perovskite CuSeO3 (Pnma) by mTASK -> largest local spin magnetic moment μ$_{spin}$ 0.684 μ_B; vs lab value: CuSeO3 (monoclinic, P21/c): ordered moment = 0.46 μB (for Cu, 1.5 K, neutron diffraction)
LaIrCoO$_6$ (P312), (11$\bar{2}$0) facet, 5.0 Å thick by DFT (PBEsol) -> largest local spin magnetic moment μ$_{spin}$ 2.551 μ_B
V2CdCl6 (C2/m) by HISS (remark: not the ground state) -> largest local spin magnetic moment μ$_{spin}$ 2.665 μ_B
chalcopyrite AgInSe2 (I-42d), As substituting for Se, 1 in 20 by HSE06 hybrid DFT -> largest local spin magnetic moment μ$_{spin}$ 0.262 μ_B
monoclinic LaTaO4 (P21/c), Cd substituting for Ta, 1 in 4 by r2SCAN meta-GGA -> largest local spin magnetic moment μ$_{spin}$ 0.635 μ_B
CsNiI$_3$ (P6$_3$/mmc), (10$\bar{1}$0) facet, 13.7 Å thick by r2SCAN meta-GGA (remark: not the ground state) -> largest local spin magnetic moment μ$_{spin}$ 1.442 μ_B
ScZnCrO4 (Imma) by vdW-DF-C09 -> largest local spin magnetic moment μ$_{spin}$ 2.680 μ_B
Ag$_2$Cr$_3$TaS$_8$ (R$\bar{3}$m) by r2SCAN meta-GGA -> largest local spin magnetic moment μ$_{spin}$ 2.920 μ_B
CsGdTe$_4$ (P4/nbm), (100) facet, 13.5 Å thick by HISS -> largest local spin magnetic moment μ$_{spin}$ 7.098 μ_B
Mg$_4$CuO$_5$ (I4/m) by HSE06 hybrid DFT -> largest local spin magnetic moment μ$_{spin}$ 0.771 μ_B
K$_2$MnCl$_4$Br$_2$ (I4/mmm), (101) facet, 11.3 Å thick by vdW-DF-C09 -> largest local spin magnetic moment μ$_{spin}$ 2.949 μ_B
VMoTaO$_6$ (P$\bar{4}$2$_1$m), (100) facet, 7.1 Å thick by HSE06 hybrid DFT (remark: doubtful: differences from other cells or methods may come from unequal k-meshes, smearings or other settings) -> largest local spin magnetic moment μ$_{spin}$ 1.428 μ_B
HgB$_{24}$P$_{10}$As$_{10}$Sb$_5$ (C2) by r2SCAN meta-GGA (remark: doubtful: the moment doesn't fit the electron count, so bands are partly filled on this k-mesh) -> largest local spin magnetic moment μ$_{spin}$ 0.044 μ_B
Ga2MnWO8 (100) (Cmmm, No. 65), thickness t = 9.5 Å by r2SCAN meta-GGA -> largest local spin magnetic moment μ$_{spin}$ 3.506 μ_B
Mg2TaN3 (C2/m), Mo substituting for Ta, 1 in 6 by r2SCAN meta-GGA (remark: doubtful: differences from other cells or methods may come from unequal k-meshes, smearings or other settings) -> largest local spin magnetic moment μ$_{spin}$ 0.526 μ_B
CoC$_4$N$_2$H$_4$Cl$_2$ (Cmmm) by HSE06 hybrid DFT -> largest local spin magnetic moment μ$_{spin}$ 2.669 μ_B
BaLaFeO4 (I4mm), (100) surface, 9.4 Å film by HSE06 hybrid DFT -> largest local spin magnetic moment μ$_{spin}$ 4.098 μ_B
Ca2MnO4, (010) film, about 14 Å thick (on the ordered crystal's own axes), with Pb for the outermost Ca by HSE06 hybrid DFT -> largest local spin magnetic moment μ$_{spin}$ 3.080 μ_B
ordered Mg$_{0.5}$Zn$_{0.5}$Mn$_2$Se$_3$ (Amm2) by HSE06 hybrid DFT -> largest local spin magnetic moment μ$_{spin}$ 4.541 μ_B
EuBrI (Pnma) by DFT (PBEsol) -> largest local spin magnetic moment μ$_{spin}$ 6.920 μ_B
CoSb$_2$F$_{12}$ (cobalt(II) hexafluoroantimonate) (P$\bar{1}$) by DFT-LDA -> largest local spin magnetic moment μ$_{spin}$ 2.600 μ_B
La$_3$Cr$_2$N$_6$ (I4/mmm), (101) facet, 3.7 Å thick by r2SCAN meta-GGA (remark: doubtful) -> largest local spin magnetic moment μ$_{spin}$ 1.418 μ_B
GdDyV$_2$O$_8$ (I$\bar{4}$m2) by DFT (PBEsol) -> largest local spin magnetic moment μ$_{spin}$ 6.803 μ_B
Rb$_4$IrO$_4$ (C2/m) by SOGGA -> largest local spin magnetic moment μ$_{spin}$ 1.583 μ_B